DFT results

## Cs2MgMnF6 [R3m]
r2SCAN results
highest spin moment of any atom: 4.620 μ_B

## NaFeO2 [R-3m], ferromagnetic (10-11) planes stacked antiferromagnetically
rev-vdW-DF2 results
highest spin moment of any atom: 0.986 μ_B
expt.: NaFeO2 (β, Pna21): ordered moment = 4.2 μB (for Fe, 290 K)

## Cu4Cr3NiO8 [C2/m]
r2SCAN results
highest spin moment of any atom: 2.900 μ_B

## TiCr2NbO8 [Cmmm]
HSEsol results
highest spin moment of any atom: 2.164 μ_B

## CoNiO2 [P2/m]
PBEsol results
highest spin moment of any atom: 2.294 μ_B

## CdMnCl4, two-dimensional structure, under an in-plane biaxial strain of +2.4%
PW91 results
highest spin moment of any atom: 4.672 μ_B
E_strained − E_unstrained: 5.988 meV atom⁻¹
average in-plane stress (tensile positive): 0.910 N/m

## Ca2CrOF6 [Cc]
r2SCAN results
highest spin moment of any atom: 2.230 μ_B

## Cd3MnTe4 [Pmm2]
B3LYP results
highest spin moment of any atom: 4.422 μ_B

## Rb2Li3CoO4 [Ibam]
r2SCAN results
highest spin moment of any atom: 2.880 μ_B

## V3InGa2 [Pbcm]
PBE results
highest spin moment of any atom: 1.110 μ_B

## Cu2CoSnS4 [Fmm2], biaxially strained by +2% in the (001) plane
SCAN results
highest spin moment of any atom: 2.210 μ_B

## Na2NiV2F14 [C2/m]
r2SCAN results
highest spin moment of any atom: 1.770 μ_B

## Pb2CuTeO6 [I4/m], biaxially strained by -1% in the (001) plane
r2SCAN+rVV10 results
highest spin moment of any atom: 0.683 μ_B
E_strained − E_unstrained: 1.812 meV atom⁻¹
average of the two in-plane principal stresses (tension taken as positive): -2.283 GPa

## P2MnFeO6 [R3m]
r2SCAN results
highest spin moment of any atom: 4.274 μ_B

## Nd2NiO4 [I4/mmm], biaxially strained by -1% in the (110) plane
LAK results
highest spin moment of any atom: 2.662 μ_B
expt.: unstrained Nd2NiO4 (low-temperature tetragonal (LTT) Ruddlesden-Popper, P42/ncm): ordered moment = 3.2 μB (powder, for Nd, 1.5 K, earlier experiment)

## Tl5VF9 [Pmc2_1]
PBE+U results
highest spin moment of any atom: 0.990 μ_B

## VCrI6, two-dimensional structure
HSE06 results
highest spin moment of any atom: 3.251 μ_B

## SrNi4O7 [C2/c]
r2SCAN results
highest spin moment of any atom: 1.770 μ_B

## NiAs-type CrTe [P63/mmc], +2% uniaxial strain along [11-20]
HSE06 results
highest spin moment of any atom: 3.918 μ_B
expt.: unstrained CrTe (NiAs type, P63/mmc): ordered moment = 2.45 μB (for Cr)

## Sb2RuAlO6 [C2/m], at 12 GPa
PBEsol results
remark: doubtful
highest spin moment of any atom: 0.381 μ_B

## Ca2FePO6 [Cmc21]
r2SCAN results
highest spin moment of any atom: 4.040 μ_B

## CoF2 [P4_2/mnm], biaxially strained by -4.5% in the (001) plane
PBEsol results
highest spin moment of any atom: 2.554 μ_B
average of the two in-plane principal stresses (tension taken as positive): -7.914 GPa
expt.: unstrained CoF2 (rutile, P42/mnm): ordered moment = 2.57 μB (powder, for Co, neutron diffraction)

## LaCo4In4 [P6_3/mmc]
PBE results
highest spin moment of any atom: 0.000 μ_B

## Cr4MnB2As [I4/mcm]
PBE results
highest spin moment of any atom: 1.770 μ_B